GGA-PBEsol gives ordered Sn0.5Ge0.5S0.75Se0.25 [Cm] (-1% biaxial strain in the (001) plane) a theoretical band gap of 0.00 eV.

PET-OMAD-S (machine-learned potential) gives Pb6SSe3Te2 [C2/m] a lowest optical phonon at the zone centre (negative if imaginary) of -25.60 cm⁻¹.

LC-ωPBE predicts that FeScBa2O6 [Fm-3m] (remark: not the ground state; without LO-TO splitting) has a highest zone-center phonon frequency of 755 cm-1.

HSE gives Sc6TeS12 [R-3] (remark: doubtful) a theoretical band gap of 0.44 eV.

GGA-PBEsol gives In3La2Ge [Pmm2] (remark: without LO-TO splitting) a highest zone-center phonon frequency of 203 cm-1.

DFT-LDA predicts that ZnIr2Ge [P4/mmm] has a theoretical band gap of 0.00 eV.

r²SCAN predicts that Sn4Au2Pd [R-3m] (+2% uniaxial strain along [0001]) (remark: without LO-TO splitting) has a highest zone-center phonon frequency of 161 cm-1.

r²SCAN predicts that ordered Sn0.4Si0.6 [Cm] (remark: doubtful: the gap is so narrow that the bands may be crossed or inverted) has a theoretical band gap of 0.09 eV.

DD-r²SCANH predicts that copper(I) chromite (CuCrO2) [Cmcm] (at 3 GPa) has a largest spin moment on one atom of 2.537 μB. As measured, CuCrO2 (R-3m) has an ordered moment of 2.8 μB (for Cr, give or take 0.2, the largest moment of an elliptical helix, at 5 K, by neutron diffraction, on a single crystal).

GGA-PBEsol gives Zn3AgKS3O [Cm] (remark: doubtful) a hole mass (harmonic mean over directions) of 1.026 m_e.

GGA-PBEsol predicts that Rb2SeCl4IBr [I4mm] has a mean electronic relative permittivity of 4.299 and a long-wavelength refractive index (mean over directions) of 2.073.

AM05 predicts that ZnAgIn [P-6m2] has a density of states within about 0.2 eV of the Fermi level of 0.271 states/eV per atom and a mean Fermi velocity of 11.70 10⁵ m/s.

RPA@r²SCAN predicts that RhIrSrB2 [I-4m2] has a formation energy of -0.53 eV/atom.

HSE predicts that NbScSr2O6 [Fm-3m] has a density of 5.143 g/cm³, a mean distance to the nearest neighbour of 2.156 Å, a lattice constant a of 8.084 Å and a mean distance from the Sr site to its 12 nearest neighbours of 2.859 Å.

GGA-PBEsol predicts that InNi2Ta [Fm-3m] has an elastic constant C44 of 98.22 GPa, a Poisson's ratio (Hill average) of 0.361, a longitudinal speed of sound in a polycrystal of 4.782 km/s, a transverse speed of sound in a polycrystal of 2.233 km/s and an elastic Debye temperature of 309.3 K.

vdW-DF gives Mg2Sb2Se3SI2 [Cm] an energy of mixing from MgSbSe2I and MgSbS2I in the C2/m structure of -0.483 meV/atom.